r2SCAN predicts that monoclinic GeSi (100) (C2) (H-terminated 7.9 Å slab) has an IP of 5.20 eV.
vdW-DF3-opt2 predicts that a neutral Au interstitial in AuAsTe4 (C2/m) (36-atom cell, from the pure elements) (remark: doubtful: it includes the strain energy of another functional's geometry) has a formation energy E$_f$ of 1.50 eV.
mBEEF gives hexagonal N$_6$NbTa$_2$V$_3$ (P$\bar{6}$) an average DOS within approximately ±0.4 eV of the Fermi level of 0.246 states/eV per atom.
vdW-DF2 predicts that La2Cu3Ga (Fmmm) (remark: doubtful: it includes the strain energy of another functional's geometry) has an E$_f$ of -0.38 eV/atom.
r2SCAN+D3(BJ)-ATM predicts that an In$_{\mathrm{Rh}}^{0}$ center in tetragonal InMgRh$_2$ (P4/mmm) (pure-element reservoirs, 32-atom supercell) has a formation energy E$_f$ of 1.25 eV.
PBEsol predicts that a Si$_{\mathrm{C}}^{0}$ center (site 2 of 2) in monoclinic C$_2$GeSi$_{11}$ (Cm) (pure-element reservoirs, 28-atom supercell) has a formation energy E$_f$ of -0.92 eV.
r2SCAN predicts that hexagonal Mg$_3$Pd$_2$PtY$_3$ (10$\bar{1}$0) (P$\bar{6}$2m) (film 6.3 angstroms in thickness) has a work function of 3.14 eV.
rev-vdW-DF2 gives tetragonal AuCIrY$_2$ (P4/mmm) (remark: doubtful: it includes the strain energy of another functional's geometry) an E$_f$ of -0.76 eV/atom.
r2SCAN predicts that orthorhombic NiPS (Pca2$_1$) has a cell parameter a of 5.524 Å, a lattice constant b of 5.565 Å, a unit cell dimension c of 5.502 Å, a density of 4.780 g/cm3, a ⟨d$_{NN}$⟩ of 2.190 Å and a shortest interatomic contact of 2.145 Å.
HSE06+D3(BJ) gives a Br$_{\mathrm{Te}}$ center in tetradymite-type Sb$_2$SeTe$_2$ (1 in every 14 substituted) a computed maximum gap around the Fermi energy of 0.408 eV and a computed energy separation between the highest filled and lowest empty states of 0.000 eV. Measurements on undoped Sb2SeTe2 (R-3m) find a band gap of 0.34 eV (296 K, optical transmission).
PET-OMAD-S+D3(BJ) (machine-learned potential) predicts that an atomically thin sheet of trigonal AsClSe (P3m1) (layer count 1) has an E$_f$ of -0.31 eV/atom.
r2SCAN gives InGa3AlP5 (Imm2) a polycrystalline longitudinal elastic wave velocity v$_l$ of 6.188 km s⁻¹, a S-wave velocity of the polycrystalline material of 3.571 km s⁻¹ and an elastic-constant Debye temperature T$_D$ of 425.5 K.